| Formula | Symmetry | System | Functional | Remark | Result | lab value |
|---|---|---|---|---|---|---|
| Na3ScF6 | No. 146 | - | DFT-r2SCAN | - | high-frequency dielectric constant ε_∞ (r2SCAN) 1.95 | - |
| Zr5Si2Sb2 (1 0 0) | No. 64 | - | DFT-r2SCAN | - | F adsorption energy (r2SCAN) -2.127 eV | - |
| Ta2Nb3Mo2 | No. 166 | - | DFT-r2SCAN | - | volume per atom 17 Å^3/atom | - |
| alpha-Sr3(PO4)2 | - | - | r2SCAN+rVV10 | - | ΔH_f -3.2 eV/atom | formation enthalpy -4129 kJ/mol (298 K) |
| Ag2BiO3 | Pnn2 | (010) surface | r2SCAN+rVV10 | - | γ_surf 1.0 J/m^2 | - |
| Ru7B3 | P63mc | - | DFT-r2SCAN | - | surface formation energy of the most favourable termination of the easiest face at the B-rich extreme 2.66 J/m^2; Φ (lowest-energy face, lowest-energy termination, B-rich limit) 4.74 eV | - |
| ordered Sc3Te0.5Se1.5 | No. 11 | - | DFT-r2SCAN | the magnetic order is undecided | total magnetic moment per atom 0.1 μB/atom | - |
| GaCr(BO3)2 | No. 148 | - | DFT-r2SCAN | - | ΔH_f -2.4 eV/atom | - |
| HgCd4Ga2Se8 | No. 3 | - | DFT-r2SCAN | - | high-frequency dielectric constant ε_∞ (r2SCAN) 7.05 | - |
| LaCo4B | No. 191 | - | DFT-PBEsol | - | total magnetic moment per atom 0.5 μB/atom | saturation moment per atom 0.533 μB (CeCo4B type) |
| rhombohedral K2Sn2O3 | R-3m | - | r2SCAN+rVV10 | - | volume per atom 21 Å^3/atom | volume 21.28 Å³/atom (diffraction) |
| Ba3Pt8Tl | No. 160 | - | DFT-r2SCAN | - | incompressibility 122 GPa | - |
| MgGeAs2 | No. 122 | gap: HSE06, wavelength: 589, thickness: 500 | an independent-particle absorption spectrum (r2SCAN, shifted to HSE06's gap) | - | calculated absorption onset relative to the band gap 0.21 eV; refractive index at 589 nm 3.91; birefringence Δn at 589 nm 0.184 | - |
| β1-NiZn | P4/mmm | - | DFT-r2SCAN | - | total magnetic moment per atom 0.0 μB/atom | - |
| Mg2Co3Si | No. 166 | - | DFT-PBEsol | - | shear modulus of elasticity 62 GPa; modulus of elasticity 163 GPa | - |
| AgSi29N40 | No. 1 | - | HSEsol | - | volume per atom 10 Å^3/atom | - |